[GGA-PBEsol] orthorhombic CaPtPb2O6 (Cmmm, orthorhombic), at 5 GPa (remark: without LO-TO splitting): top zone-centre optical mode = 635 1/cm
[GGA-PBEsol] Ga5P3As2 (Cm): bulk modulus B = 78 GPa
[SevenNet-l3i5 (machine-learned potential)] orthorhombic MoAl2 (Cmmm, orthorhombic): Voigt–Reuss–Hill shear modulus = 42.97 GPa, VRH Young's modulus = 116.9 GPa, polycrystalline Poisson's ratio ν (Hill average) = 0.360, longitudinal acoustic velocity (polycrystalline average) = 6.005 km/s, S-wave velocity of the polycrystalline material = 2.810 km/s, Debye temperature from elastic constants = 379.8 K
[HSE06+D3(BJ)] monoclinic BiSbSTe2 (Cm, monoclinic), +2% strain along the [010] axis, no transverse cell relaxation: calculated band-gap energy = 0.8 eV
[GGA-PBEsol] orthorhombic LaRuC2 (Amm2, orthorhombic), in the unit cell of LaCoC2: density of states within about 0.2 eV of the Fermi energy = 0.431 states/eV per atom, mean Fermi velocity ⟨v_F⟩ = 3.997 10⁵ m/s, free-carrier plasma energy averaged over all directions = 4.059 eV, (ρλ)_avg over directions = 14.07 10⁻¹⁶ Ω m²
[GGA-PBEsol] L12-ordered Au3Cu, +2% (110) biaxial strain: lowest optical phonon frequency at Γ (imaginary shown as negative) = 75.11 1/cm
[GGA-PBEsol] InTe (Pnnm): enthalpy of formation = -0.3 eV atom⁻¹ [observed: InTe (I4/mcm): formation enthalpy -17.2 kcal/mol, or -0.373 eV/atom (298 K)]
[GGA-PBEsol] orthorhombic disilver trioxide (Fdd2, orthorhombic), -1% (100) biaxial strain: volume = 12 Å³/atom [observed: unstrained Ag2O3 (Fdd2): volume 12.36 Å³/atom (diffraction)]
[r²SCAN] tetragonal MgTiGa2 (P4/mmm, tetragonal): lattice parameter along the a axis = 4.077 angstrom, length of lattice vector c = 3.894 angstrom, D_calc = 5.429 g cm⁻³, average nearest-neighbor distance ⟨d_NN⟩ = 2.819 angstrom
[HSE06] Hf2CuB2 (Cmmm): density of states within about 0.2 eV of the Fermi energy = 0.297 states/eV per atom
[SevenNet-0 (machine-learned potential)] trigonal BaHfSb2O8 (P-3m1, trigonal): bulk modulus B = 50 GPa
[r²SCAN] Co2AlSi2 (P-3m1): lattice parameter along the a axis = 3.893 angstrom, length of lattice vector c = 4.583 angstrom, D_calc = 5.548 g cm⁻³, average nearest-neighbor distance ⟨d_NN⟩ = 2.271 angstrom